Computed values

| Formula | Space group | System | Method | Remark | Result | expt. |
|---|---|---|---|---|---|---|
| Al4TeSeS2 | No. 156 | uniaxial strain ε = +1% along [11-20] | PBE+D3(BJ) | - | effective mass of electrons 0.63 mₑ | - |
| LiInCo4Se8 | F-43m | - | DFT (r2SCAN) | without LO-TO splitting | ω_max(Γ) 338 cm^-1 | - |
| NaInSe2 | No. 166 | uniaxial strain ε = -1.2% along [1-100] | DFT-PBEsol | - | volume per atom 24 Å³ per atom | unstrained NaInSe2 (R-3m): volume 23.79 Å³/atom (diffraction) |
| RuCoSn2 | No. 191 | - | MACE-MPA-0 (machine-learned potential) | - | ΔE_f 0.0 eV/atom | - |
| Pb3ZrSn2O9 | No. 8 | - | HSEsol | - | theoretical smallest direct gap 4.133 eV | - |
| Mo3WS8 | P-6m2 | - | PBE+D3(BJ) | - | ΔE_f -1.0 eV/atom | - |
| Mg2P2O7 | No. 12 | same cell size and shape as Mg2As2O7 | HSE06@PBE | - | theoretical smallest direct gap 6.933 eV | - |
| HfNb3O8 | No. 71 | - | DFT-PBE | - | D(E) averaged from about 0.4 eV below to about 0.4 eV above E_F 0.476 states/eV per atom | - |
| ordered Ga0.625Al0.375Se | No. 156 | (0001)-plane biaxial strain: +2% | PBEsol+D3(BJ) | - | effective mass of electrons 0.13 mₑ | - |
| YAlN2 | No. 187 | - | MACE-MPA-0 (machine-learned potential) | - | stiffness matrix element C44 107.6 GPa; ν (Hill average) 0.314 | - |
| WMoS2Se2 | No. 187 | - | PBE+D3(BJ) | - | K_0 60 GPa | - |
| CdCl2 | - | 2D form | HSE06@PBE | - | ionization energy 9.0 eV | - |